Simulation summary

BiNbO4 (Cmc21) / DFT (r2SCAN) / volume 13.9 Å³ per atom [measured: BiNbO4 (P-1): volume = 13.55 Å³/atom (diffraction)]
3R-MoSeS (R3m), F on S's site, in the growth that favours it most / r2SCAN+rVV10 with HSE06 band edges / formation energy with Fermi level in mid gap 1.42 eV
Ca3SnS4 (P4/mmm), (001) facet, terminated by CaS over CaS and CaS, from the bulk band edges / hybrid DFT (HSE06) / ionization potential 3.08 eV
MgCd2ZnO4 (Imma), Mg_Zn, at the chemical potential limit most favorable to the defect / r2SCAN with HSE06 band edges (remark: Its formation energy is below zero at every Fermi level, so either the crystal takes up this defect in bulk, or a competing phase that would limit it isn't listed) / formation energy with Fermi level in mid gap -0.22 eV